Crystal, Symmetry, Theory, Remark, Result, experiment
LiAgSbNbO₆, #146, SevenNet-l3i5+D3(BJ) (machine-learned potential), -, C44 79.40 GPa; Hill-averaged Poisson ratio 0.293; v_L (polycrystal) 6.362 km/s; transverse wave speed c_T in a polycrystalline solid 3.440 km/s; Debye characteristic temperature from elastic data 506.3 K, -
Fe₆PtNi, #123, EAM (force field), doubtful: it relaxed to a cell whose proportions differ from the given one's by over 8%, C44 124.1 GPa; Hill-averaged Poisson ratio 0.319; v_L (polycrystal) 5.309 km/s; transverse wave speed c_T in a polycrystalline solid 2.737 km/s; Debye characteristic temperature from elastic data 403.9 K, -
TaVP2, P4/mmm, PET-OMat-S (machine-learned potential), not the ground state, C44 31.39 GPa; Hill-averaged Poisson ratio 0.345, -
PdCd₃, #221, PBEsol, -, C44 49.34 GPa; Hill-averaged Poisson ratio 0.365; v_L (polycrystal) 3.791 km/s; transverse wave speed c_T in a polycrystalline solid 1.750 km/s; Debye characteristic temperature from elastic data 223.6 K, -
ordered Cd₀.₅Zn₀.₅Te, #122, MACE-MPA-0 (machine-learned potential), -, C44 23.43 GPa; Hill-averaged Poisson ratio 0.324; v_L (polycrystal) 3.345 km/s; transverse wave speed c_T in a polycrystalline solid 1.708 km/s; Debye characteristic temperature from elastic data 177.5 K, -
MnPd₆Ni₅, #123, PET-OMat-S (machine-learned potential), -, C44 104.8 GPa, -
Sr₂TiNbO₆, #123, SevenNet-0 (machine-learned potential), -, C44 67.55 GPa, -
AlGaMgSe₄, #160, MACE-MPA-0 (machine-learned potential), -, C44 10.40 GPa; Hill-averaged Poisson ratio 0.319; v_L (polycrystal) 3.772 km/s; transverse wave speed c_T in a polycrystalline solid 1.945 km/s; Debye characteristic temperature from elastic data 222.9 K, -
Ir, -, PBEsol, -, C44 285.5 GPa; Hill-averaged Poisson ratio 0.243; v_L (polycrystal) 5.616 km/s; transverse wave speed c_T in a polycrystalline solid 3.273 km/s; Debye characteristic temperature from elastic data 447.6 K, "C44 = 270 GPa (0 K), Poisson's ratio = 0.262 (fcc, 298 K, annealed), longitudinal speed of sound = 5.38 km/s (298 K), transverse speed of sound = 3050 m/s (fcc), Debye temperature = 425 K (A1)"
Sc₂InGaSe₆, #187, MACE-MPA-0 (machine-learned potential), -, C44 22.33 GPa; Hill-averaged Poisson ratio 0.392; v_L (polycrystal) 3.902 km/s; transverse wave speed c_T in a polycrystalline solid 1.646 km/s; Debye characteristic temperature from elastic data 186.7 K, -
Ge₃Si₂C, #156, PET-OMat-S (machine-learned potential), -, C44 49.56 GPa, -
ThFe₄Al₈, #139, r2SCAN, doubtful, C44 67.55 GPa; Hill-averaged Poisson ratio 0.202; v_L (polycrystal) 6.377 km/s; transverse wave speed c_T in a polycrystalline solid 3.896 km/s; Debye characteristic temperature from elastic data 519.5 K, -
InBSb₂, #156, PET-OMat-S (machine-learned potential), -, C44 20.15 GPa, -
Sr₃MgFe₂O₆, #123, PET-OMat-S (machine-learned potential), -, C44 38.13 GPa; Hill-averaged Poisson ratio 0.237; v_L (polycrystal) 5.942 km/s; transverse wave speed c_T in a polycrystalline solid 3.490 km/s; Debye characteristic temperature from elastic data 474.5 K, -
TiMo₂N₃, #187, MACE-MPA-0 (machine-learned potential), -, C44 156.2 GPa; Hill-averaged Poisson ratio 0.293; v_L (polycrystal) 8.723 km/s; transverse wave speed c_T in a polycrystalline solid 4.720 km/s; Debye characteristic temperature from elastic data 729.3 K, -
MgZn₃Se₂Te₂, #156, PET-OMat-S (machine-learned potential), -, C44 15.44 GPa, -
HfW₅N₆, #162, MACE-MPA-0 (machine-learned potential), -, C44 194.6 GPa, -
InGaSb2, P3m1, PBEsol+D3, doubtful, C44 19.66 GPa; Hill-averaged Poisson ratio 0.295; H_V (empirical estimate) 3.549 GPa; v_L (polycrystal) 3.783 km/s; transverse wave speed c_T in a polycrystalline solid 2.040 km/s; Debye characteristic temperature from elastic data 214.8 K, -
MnFe₃Ni₁₂, #123, MEAM (force field), -, C44 105.0 GPa; Hill-averaged Poisson ratio 0.292; v_L (polycrystal) 5.925 km/s; transverse wave speed c_T in a polycrystalline solid 3.209 km/s; Debye characteristic temperature from elastic data 475.9 K, -
Ir₂Pt₂GeSi, #156, PET-OMat-S (machine-learned potential), -, C44 83.81 GPa, -
Hf2BO, R-3m, MACE-MPA-0 (machine-learned potential), -, C44 88.08 GPa; Hill-averaged Poisson ratio 0.276; v_L (polycrystal) 4.743 km/s; transverse wave speed c_T in a polycrystalline solid 2.637 km/s; Debye characteristic temperature from elastic data 370.2 K, -
MgGa₂P₂, #166, MACE-MPA-0 (machine-learned potential), -, C44 26.89 GPa, -
Ag, Fm-3m, LDA, -, C44 57.58 GPa, C44 = 46.1 GPa (single crystal)
MgBe2P2, P-3m1, CHGNet 0.3.0 (machine-learned potential), -, C44 7.00 GPa; Hill-averaged Poisson ratio 0.100; v_L (polycrystal) 4.070 km/s; transverse wave speed c_T in a polycrystalline solid 2.713 km/s; Debye characteristic temperature from elastic data 362.9 K, -
L12 Ni3Mn, Pm-3m, PBEsol, -, C44 151.8 GPa; maximum spin magnetic moment on a single atom 2.994 μB, "ordered moment = 3.15 μB (for Mn, atomically ordered alloy, approximate value)"
Hg₂Cd₄Se₅Te, #156, Stillinger-Weber (force field), -, C44 22.47 GPa; Hill-averaged Poisson ratio 0.291; v_L (polycrystal) 3.530 km/s; transverse wave speed c_T in a polycrystalline solid 1.917 km/s; Debye characteristic temperature from elastic data 207.9 K, -
NiAg₂O₄, #88, PET-OMAD-S (machine-learned potential), -, C44 16.23 GPa; Hill-averaged Poisson ratio 0.370; v_L (polycrystal) 4.899 km/s; transverse wave speed c_T in a polycrystalline solid 2.223 km/s; Debye characteristic temperature from elastic data 332.0 K, -
HfSiC₂, #160, PET-OMat-S (machine-learned potential), -, C44 20.58 GPa; Hill-averaged Poisson ratio 0.349, -
TiWAl₆, #123, EAM (force field), doubtful: it relaxed to a cell whose proportions differ from the given one's by over 8%, C44 32.22 GPa; Hill-averaged Poisson ratio 0.361; v_L (polycrystal) 4.892 km/s; transverse wave speed c_T in a polycrystalline solid 2.278 km/s; Debye characteristic temperature from elastic data 297.9 K, -
B2 RuAl, -, PBEsol, -, C44 138.7 GPa; Hill-averaged Poisson ratio 0.275; v_L (polycrystal) 6.797 km/s; transverse wave speed c_T in a polycrystalline solid 3.790 km/s; Debye characteristic temperature from elastic data 530.6 K, "Poisson's ratio = 0.28 (polycrystal, experimental column of Table 8)"
MgSn₇O₈, #107, MACE-MPA-0+D3(BJ) (machine-learned potential), -, C44 18.51 GPa; Hill-averaged Poisson ratio 0.330, -
KLiMnS₂, #119, PBEsol, not the ground state, C44 7.07 GPa; maximum spin magnetic moment on a single atom 4.165 μB; Hill-averaged Poisson ratio 0.291; v_L (polycrystal) 4.337 km/s; transverse wave speed c_T in a polycrystalline solid 2.354 km/s; Debye characteristic temperature from elastic data 284.4 K, -